formula	space group	case	method	remark	magnetic moment per atom [μB per atom]	experiment
PuIr2Si2	P4/nmm, #129	[110] axis strained uniaxially by +2.25%	DFT (r2SCAN)	not the ground state	1.03	-
VHf3S4Te4	P3m1, #156	-	DFT (r2SCAN)	-	0.10	-
Sm2BiO2	I4/mmm, #139	-	hybrid DFT (HSE06)	-	2.02	-
Mn6ZnSn	Pm	at 4 GPa	hybrid DFT (HSE06)	doubtful: the cells may be in different spin or electronic states, so their differences needn't come from the stated change	0.15	-
In2VF6	C2/m, #12	-	hybrid DFT (HSE06)	-	0.11	-
VAl8	I4/mmm, #139	-	DFT-PBEsol	-	0.10	-
Ba2DyBiO6	Fm-3m	at 4 GPa	DFT (r2SCAN)	-	0.50	-
C32H22CuN8O4S4	P1, #1	at 2 GPa	AK13	-	0.01	-
KV2Br6	P-31m, #162	FM spin arrangement	DFT (r2SCAN)	-	0.56	-
Mn3AlB4	Pmmm, #47	-	r²SCAN+rVV10	-	0.84	-
LaFe2Ga	P6_3/mmc, #194	-	DFT (r2SCAN)	doubtful: two programs disagree under PBEsol	1.10	-
FeNi2Ge	Fm-3m, #225	-	EV93	-	0.82	-
ZrFe2In	P4/mmm	-	LDA (VWN)	-	0.23	-
Cs2NpI6	Fm-3m	-	MS-PBEl	-	0.33	-
NbV2Pb6	C222, #21	-	optB88-vdW	-	0.42	-
MnFe3PtNi	Pmm2, #25	-	HSE12	-	2.37	-
Sc3CoPt2	P4/mmm, #123	-	PBEsol+SOC	-	0.06	-
Ba2IrScO6	P4/mmm, #123	P4/mmm ordering, 67% unlike pairs	TM	doubtful: the run may have ended in a false, metastable or unconverged electronic or spin state	0.00	-
Fe3Pt	Pm-3n, #223	parallel magnetic moments	BEEF-vdW	-	2.20	Fe3Pt (Cu3Au (L1_2) type, ordered, Pm-3m): saturation moment per atom = 2.2 μB (extrapolated to 0 K, magnetization)
triiron silicide	Fm-3m, #225	collinear AFM, moments changing sign from one (110) plane to the next	rev-vdW-DF2	-	0.00	Fe3Si (Fm-3m): net moment = 1.2 μB/atom (roughly)
Hf6MnAs2	P-62m, #189	-	DFT-PBEsol	doubtful	0.13	-
MgCoIrSn	F-43m, #216	(110)-plane biaxial strain: +3%, cell clamped out of plane	WC	-	0.10	-
RuTiTaO6	P4_2nm, #102	(001)-plane biaxial strain: -1.5%, cell clamped out of plane	DFT-PBEsol	-	0.11	-
RbV2S2O	P4/mmm, #123	in the unit cell of CsV2S2O	hybrid DFT (HSE06)	-	0.00	-
FeGa5	I4/mcm, #140	-	DFT (LDA)	-	0.12	-
copper molybdate	C2/c, #15	-	DFT (LDA)	-	0.12	-
TaMn2Ga	P4/mmm, #123	-	hybrid DFT (HSE06)	-	1.29	-
manganese aluminum	Pm-3m, #221	parallel magnetic moments	DFT (r2SCAN)	-	1.60	-
Pt3Ir2Co5	P3m1	+2.25% biaxial strain in the (0001) plane	DFT (r2SCAN)	-	1.17	-
vanadium ditelluride	Pa-3, #205	-	rVV10	-	1.00	-
titanium	Pm-3n, #223	-	r²SCAN+SOC	-	0.80	-
V2CrGaO6	R3	-	HSE12s	-	0.10	-